Q: What does HSE12s give for Pd₃Au₂Ga₂ (C2/m) (-3% [001] uniaxial strain) (remark: doubtful: the cells may differ in a second way, such as a distortion that only some of them made, so their differences needn't come from the stated change)?
A: The density of states N(E) averaged over approximately EF ± 0.2 eV is 0.265 states/eV per atom, the E(ε) − E(0) is -0.447 meV/atom and the σ_uniaxial (tensile > 0) is -1.664 GPa.

Task: estimate the r²SCAN result for orthorhombic WP (+0.75% [010] uniaxial strain).
Answer: density of states N(E) averaged over approximately EF ± 0.2 eV 0.371 states/eV per atom, E(ε) − E(0) 0.651 meV/atom and σ_uniaxial (tensile > 0) 1.949 GPa

Task: estimate the LDA+SOC result for Ti₄SnSb (P6̄m2).
Answer: density of states N(E) averaged over approximately EF ± 0.2 eV 1.181 states/eV per atom

Q: What does optB86b-vdW give for In3P2Sb (I4/mmm)?
A: The density of states N(E) averaged over approximately EF ± 0.2 eV is 0.535 states/eV per atom.

Q: What does TASK give for CrCo4Ga3 (P4/mmm)?
A: The density of states N(E) averaged over approximately EF ± 0.2 eV is 0.487 states/eV per atom, the spin polarization around the Fermi energy is 50.65 % and the maximum atom-resolved spin moment is 2.158 μB.

Task: estimate the HSE result for Ca₅PdAu₄ (P4/mmm) (remark: doubtful: the k-mesh, or the interpolation on it, may be too coarse).
Answer: density of states N(E) averaged over approximately EF ± 0.2 eV 0.454 states/eV per atom

Task: estimate the rSCAN result for VO2 (Fm-3m).
Answer: density of states N(E) averaged over approximately EF ± 0.2 eV 0.635 states/eV per atom, average band velocity magnitude at EF 1.474 10⁵ m/s, spin polarization around the Fermi energy 100 % and maximum atom-resolved spin moment 1.146 μB

Task: estimate the HSE result for UIr₃B₂ (P6/mmm).
Answer: density of states N(E) averaged over approximately EF ± 0.2 eV 0.208 states/eV per atom, spin polarization around the Fermi energy 2.26 % and maximum atom-resolved spin moment 2.029 μB

Q: What does HSE give for La₂Cr₂CSi₂ (I4/mmm) (pressurized to 2 GPa)?
A: The density of states N(E) averaged over approximately EF ± 0.2 eV is 0.355 states/eV per atom.

Q: What does GGA-PBEsol give for ordered Hf₀.₂₅Ti₀.₇₅C (Pmmm)?
A: The density of states N(E) averaged over approximately EF ± 0.2 eV is 0.269 states/eV per atom.

Q: What does r²SCAN give for ScP (Fm3̄m) (cell parameters taken from GaP)?
A: The density of states N(E) averaged over approximately EF ± 0.2 eV is 0.109 states/eV per atom, the G_Hill is 85.21 GPa, the E_VRH is 216.3 GPa, the single-crystal elastic constant C11 is 362.1 GPa, the single-crystal elastic constant C12 is 53.53 GPa and the single-crystal elastic constant C44 is 55.97 GPa.

Q: What does HSE03+SOC give for BaCuSO (Pmmm) (-1.5% uniaxial strain along [001])?
A: The density of states N(E) averaged over approximately EF ± 0.2 eV is 0.229 states/eV per atom, the average band velocity magnitude at EF is 6.589 10⁵ m/s, the E(ε) − E(0) is 0.725 meV/atom and the σ_uniaxial (tensile > 0) is -0.700 GPa.

Task: estimate the r²SCAN result for NpFe₂ (Fd3̄m) (remark: doubtful: the run may have ended in a false, metastable or unconverged electronic or spin state).
Answer: density of states N(E) averaged over approximately EF ± 0.2 eV 1.207 states/eV per atom, spin polarization around the Fermi energy -62.54 % and maximum atom-resolved spin moment 2.354 μB
In experiments on it, the ordered moment is 1.35 μB (polycrystal, for Fe, neutron diffraction).

Task: estimate the r²SCAN result for ordered MnS₀.₅Se₀.₅ (I4₁/amd) (cell parameters taken from Mg₂SSe).
Answer: density of states N(E) averaged over approximately EF ± 0.2 eV 0.117 states/eV per atom, spin polarization around the Fermi energy 40.28 % and maximum atom-resolved spin moment 4.502 μB

Q: What does r²SCAN give for CaCrCoC2 (I-4m2)?
A: The density of states N(E) averaged over approximately EF ± 0.2 eV is 0.369 states/eV per atom, the spin polarization around the Fermi energy is 10.80 %, the G_Hill is 56.13 GPa, the E_VRH is 144.3 GPa, the single-crystal elastic constant C11 is 254.3 GPa and the single-crystal elastic constant C12 is 47.80 GPa.

Task: estimate the LDA result for Be2Hf (P6/mmm) (+2.25% uniaxial strain along [11-20], other dimensions held).
Answer: density of states N(E) averaged over approximately EF ± 0.2 eV 0.568 states/eV per atom and average band velocity magnitude at EF 4.676 10⁵ m/s

Task: estimate the GGA-PBEsol result for Ba₂Pd₃O₅ (Cmmm) (pressurized to 10 GPa).
Answer: density of states N(E) averaged over approximately EF ± 0.2 eV 0.554 states/eV per atom

Task: estimate the LDA result for LiTiPb2O6 (R3).
Answer: density of states N(E) averaged over approximately EF ± 0.2 eV 0.288 states/eV per atom

Q: What does OFR2 give for Pb₂ZnTe₃ (Immm)?
A: The density of states N(E) averaged over approximately EF ± 0.2 eV is 0.085 states/eV per atom.

Task: estimate the GGA-PBEsol result for TiTaRe₃ (Fmm2) ((001) biaxial strain, ε = -2.4%).
Answer: density of states N(E) averaged over approximately EF ± 0.2 eV 0.605 states/eV per atom, E(ε) − E(0) 27.94 meV/atom and mean in-plane stress (negative in compression) -12.81 GPa

Task: estimate the r²SCAN result for D1a WNi₄ (-1.2% [110] uniaxial strain).
Answer: density of states N(E) averaged over approximately EF ± 0.2 eV 0.879 states/eV per atom, E(ε) − E(0) 1.311 meV/atom and σ_uniaxial (tensile > 0) -2.800 GPa

Q: What does HSE give for V2NbIr3 (P4/mmm)?
A: The density of states N(E) averaged over approximately EF ± 0.2 eV is 0.813 states/eV per atom, the G_Hill is 121.8 GPa, the E_VRH is 322.1 GPa, the single-crystal elastic constant C11 is 466.3 GPa, the single-crystal elastic constant C12 is 195.7 GPa and the single-crystal elastic constant C13 is 228.3 GPa.

Task: estimate the HSE result for Ta₃MoN₂ (P3m1).
Answer: density of states N(E) averaged over approximately EF ± 0.2 eV 0.415 states/eV per atom

Q: What does LDA give for NbMoTi6 (P4/mmm)?
A: The density of states N(E) averaged over approximately EF ± 0.2 eV is 1.631 states/eV per atom.

Q: What does WC give for ordered TiSi₀.₅Ge₀.₅ (C2/m) (biaxially strained by +1% in the (100) plane, cell otherwise fixed)?
A: The density of states N(E) averaged over approximately EF ± 0.2 eV is 0.582 states/eV per atom.

Q: What does WC give for CrCl₃ (Pm3̄m) (remark: not the ground state)?
A: The density of states N(E) averaged over approximately EF ± 0.2 eV is 1.145 states/eV per atom, the average band velocity magnitude at EF is 1.452 10⁵ m/s, the spin polarization around the Fermi energy is 99.65 % and the maximum atom-resolved spin moment is 2.671 μB.
In experiments on CrCl3 (hexagonal), the ordered moment is 2.7 μB (for Cr, neutron diffraction).

Q: What does LDA give for hcp Ti (remark: doubtful: the average over energy may be far from the value at the Fermi level itself, and can even change the other way)?
A: The density of states N(E) averaged over approximately EF ± 0.2 eV is 1.219 states/eV per atom.

Task: estimate the OFR2 result for SrTaO₂ (C2/m).
Answer: density of states N(E) averaged over approximately EF ± 0.2 eV 0.496 states/eV per atom and average band velocity magnitude at EF 4.291 10⁵ m/s

Task: estimate the mTASK result for TiCrIr₆ (P4/mmm).
Answer: density of states N(E) averaged over approximately EF ± 0.2 eV 0.722 states/eV per atom, spin polarization around the Fermi energy 26.87 % and maximum atom-resolved spin moment 2.973 μB

Q: What does LDA+SOC give for Ni₃AuCu₂ (P6/mmm)?
A: The density of states N(E) averaged over approximately EF ± 0.2 eV is 1.127 states/eV per atom, the maximum atom-resolved spin moment is 0.286 μB and the largest orbital moment magnitude on any atom is 0.027 μB.

Q: What does LDA (VWN) give for Al₃As₂Sb (P3̄m1)?
A: The density of states N(E) averaged over approximately EF ± 0.2 eV is 0.332 states/eV per atom.

Task: estimate the GGA-PBEsol result for Sc₂CoRh₃Sn₂ (Fmmm) (+3% [100] uniaxial strain).
Answer: density of states N(E) averaged over approximately EF ± 0.2 eV 0.530 states/eV per atom, E(ε) − E(0) 4.445 meV/atom and σ_uniaxial (tensile > 0) 3.421 GPa